DFT results

We ran SevenNet-0 (machine-learned potential) on trigonal hafnium zirconium niobium nitride HfZrNbN3 [P3m1, #156] and found that its shear modulus (Hill average) is 84.47 GPa, its Young's modulus (Hill average) is 231.0 GPa, its elastic constant C11 is 400.0 GPa, its elastic constant C12 is 229.8 GPa, its elastic constant C13 is 249.3 GPa and its elastic constant C33 is 354.4 GPa.

When a sheet of orthorhombic ordered GeS0.5Se0.5 [Pmc21, #26] (1 monolayer) is calculated with PBE0@PBE, the computed smallest direct gap is 2.584 eV. Experiment gives bulk GeS0.5Se0.5 (alloy, Pnma) a smallest direct gap of 1.38 eV (polarised absorption and photoreflectance).

We ran LDA on alpha-silicon nitride and found that its computed widest gap near the Fermi level is 4.571 eV and its computed gap between filled and empty levels is 4.571 eV. Experimentally, it has an optical gap of 5.6 eV (powder, diffuse reflectance edge).

When a (0001) slab of hcp cesium (17.6 Å thick film) is calculated with PBEsol, the work function is 2.1 eV. When Cs (Im-3m) is measured, the work function is 2 eV.

When cubic intermetallic Ti3Ni [Pm-3m, #221] is calculated with PET-OMat-S (machine-learned potential), the energy of formation is -0.1 eV/atom.

We ran PBE on rhombohedral intermetallic AgZn [R-3m, #166] and found that its volume is 16 Å³/atom. In experiments on AgZn (Pm-3m), the volume is 15.72 Å³/atom (diffraction).

We ran revPBE on a (001) slab of rutile molybdenum dioxide (6.7 Å thick film) and found that its density of states within about 0.2 eV of the Fermi level is 0.214 states/eV per atom.

We ran PBEsol on Ta3C2N [R32] and found that its bulk modulus is 327 GPa.